{"formula": "YCuOSe", "sg": "P4/nmm", "case": "at 2.5 GPa", "xc": "PBEsol", "lowest optical phonon at the zone centre (negative if imaginary) [cm⁻¹]": 70.51, "mean electronic relative permittivity": 8.160, "long-wavelength refractive index (mean over directions)": 2.857}
{"formula": "calcium cobalt carbide (Ca₃CoC₄)", "sg": "C2/m, #12", "xc": "PBEsol", "density of states within about 0.2 eV of the Fermi level [states/eV per atom]": 0.306, "shear modulus (Hill average) [GPa]": 33.88, "Young's modulus (Hill average) [GPa]": 88.55, "Poisson's ratio (Hill average)": 0.307, "longitudinal speed of sound in a polycrystal [km/s]": 6.189, "transverse speed of sound in a polycrystal [km/s]": 3.268}
{"formula": "potassium strontium mercury arsenide (KSrHgAs)", "sg": "F-43m, #216", "case": "on the lattice of KSrHgSb", "xc": "HSE06", "calculated band gap [eV]": 1.17}
{"formula": "Heusler MnCo₂Sn", "case": "+3% uniaxial strain along [110]", "xc": "SevenNet-l3i5 (machine-learned potential)", "volume [Å³ per atom]": 13.5, "measured": "unstrained MnCo2Sn (Fm-3m): volume 13.57 Å³/atom (diffraction)"}